[MACE-MPA-0 (machine-learned potential)] Cd2 O4 Sn1 (space group Fddd, orthorhombic): atomic volume = 15.1 Å3/atom; vs experiment: Cd2 O4 Sn1 (Pbam): volume = 12.51 Å³/atom (diffraction)
[r2SCAN meta-GGA] CdSnO3 (space group Pnma): calculated minimum direct energy gap = 1.560 eV; vs experiment: band gap = 3.0 eV (powder)
[DFT-LDA] HgInAs (space group C2/m): near-Fermi-level density of states (DOS, window half-width ≈ 0.2 eV) = 0.336 states/eV per atom
[SevenNet-0 (machine-learned potential)] Al1 Au1 Se4 Si1 (space group I4̄, tetragonal): lowest zone-center optical phonon frequency (negative if imaginary) = 29.77 cm^-1
[r2SCAN meta-GGA] Al4 As3 Ga4 P5 (space group P3m1, trigonal): unit-cell parameter a = 3.907 Å, cell parameter along the c axis = 25.75 Å, calculated density = 3.739 g cm⁻³, avg. NN distance r_NN = 2.391 Å
[HSE06 hybrid DFT] Au3 Cu3 P2 S8 (space group P1, triclinic), at the lattice parameters of Ag₃Cu₃P₂S₈: calculated energy gap = 2.40 eV
[TASK] Cd4 S1 Sn2 Te5 (space group P3m1, trigonal), at the lattice parameters of Pb₄Sn₂STe₅: near-Fermi-level density of states (DOS, window half-width ≈ 0.4 eV) = 0.112 states/eV per atom
[SevenNet-0 (machine-learned potential)] Zr2ScN (space group P63/mmc): lowest zone-center optical phonon frequency (negative if imaginary) = 29.10 cm^-1
[r2SCAN meta-GGA] Ti4VAl3 (space group I4/mmm): atomic volume = 15.8 Å3/atom
[HSE06 hybrid DFT] CoPtAgCu (space group Pmm2): lowest zone-center optical phonon frequency (negative if imaginary) = 68.14 cm^-1
[HSE06 hybrid DFT] Ba1 O3 Sr3 (space group Imm2, orthorhombic): total-energy difference E − E(ordered R3m) = -0.894 meV per atom
[r2SCAN+rVV10] S1 Se5 W3 (space group Cm, monoclinic): calculated density = 8.727 g cm⁻³, avg. NN distance r_NN = 2.457 Å, unit-cell parameter a = 14.07 Å, lattice parameter b = 3.333 Å, cell parameter along the c axis = 8.785 Å, β (conventional cell) = 115.3 degrees
[r2SCAN meta-GGA] Ba1 Nb4 O12 Sr1 (space group P2/m, monoclinic): ΔE_f = -3.17 eV atom⁻¹
[r2SCAN+rVV10] Co1 Mn1 V6 (space group Cmmm, orthorhombic), external pressure of 5 GPa: near-Fermi-level density of states (DOS, window half-width ≈ 0.4 eV) = 0.804 states/eV per atom
[r2SCAN+rVV10] InGaAl3Sb5 (space group Cm), +1.6% biaxial strain in the (001) plane: calculated energy gap = 0.91 eV
[DFT (PBEsol)] Bi12 Hf1 O20 (space group I23, cubic), +3.6% (001) biaxial strain, out-of-plane dimension fixed: calculated minimum direct energy gap = 2.632 eV
[r2SCAN meta-GGA] Y2Ni4AlGe3 (space group P-4m2), +3% uniaxial strain along [100], other dimensions held: near-Fermi-level density of states (DOS, window half-width ≈ 0.2 eV) = 0.587 states/eV per atom, total energy per atom referenced to zero strain = 9.091 meV per atom, applied uniaxial stress (σ > 0 for tension) = 5.975 GPa
[DFT (PBEsol)] Al1 As1 O4 (space group Cmcm, orthorhombic): calculated minimum direct energy gap = 2.749 eV
[PBEsol+DMFT] Fe1 H6 Mg2 (space group Fm3̄m, cubic): largest persistent d-electron local moment in the paramagnet = 0.000 μ_B, largest instantaneous d-shell magnetic moment = 1.319 μ_B
[N12] As2 Ba2 Cu1 Li1 (space group P6̄m2, hexagonal): atomic volume = 25.2 Å3/atom
[r2SCAN meta-GGA] Co2 Rh3 Ru3 (space group Pmm2, orthorhombic): unit-cell parameter a = 2.675 Å, lattice parameter b = 4.237 Å, cell parameter along the c axis = 9.246 Å, calculated density = 11.56 g cm⁻³, avg. NN distance r_NN = 2.607 Å, shortest Co–neighbor distance in the first coordination shell = 2.592 Å
[HSE06+D3] C₂H₆Se₆ (space group P2₁/c, monoclinic), -1.5% uniaxial strain parallel to [010]: atomic volume = 20.5 Å3/atom
[DFT (PBEsol)] Cu6 In1 Pt1 (space group P6̄m2, hexagonal), external pressure of 10 GPa: atomic volume = 12.2 Å3/atom
[r2SCAN+rVV10] S3 Se1 Sn2 (space group P3m1, trigonal), +3% (0001) biaxial strain, out-of-plane dimension fixed: effective mass of electrons = 0.41 m₀
[HSEsol] ZrSiO4 (space group I41/amd), +2% biaxial strain in the (110) plane, other dimensions held: calculated energy gap = 6.18 eV; vs experiment: unstrained ZrSiO4 (I41/amd): band gap = 7.1 eV (estimate from synchrotron-excited luminescence spectra)
[r2SCAN+SOC] Cl6 Cr1 (space group P3̄1m, trigonal), at the lattice parameters of MoCl₆: largest single-site spin moment (m_max) = 2.227 μ_B, max. abs. orbital moment on a single atom = 0.033 μ_B
[OFR2] B2 NiMn, biaxially strained by -0.5% in the (001) plane: net spin moment = 2.24 μB/atom
[MS-B86bl] B1 Pt2 (space group P4/mmm, tetragonal): atomic volume = 12.8 Å3/atom
[r2SCAN meta-GGA] Hf2InP (space group P63/mmc), +1.5% biaxial strain in the (0001) plane: atomic volume = 20.8 Å3/atom
[r2SCAN meta-GGA] O1 Sb3 Se3 (space group P6₃/m, hexagonal): atomic volume = 26.6 Å3/atom
[HISS] C₁₃H₁₀N₄O₅ (space group C2, monoclinic), biaxially strained by +3% in the (010) plane: calculated energy gap = 3.40 eV
[rVV10] α-PbO (space group P4/nmm), -2% uniaxial strain along [110]: total energy per atom referenced to zero strain = 2.821 meV per atom, applied uniaxial stress (σ > 0 for tension) = -2.172 GPa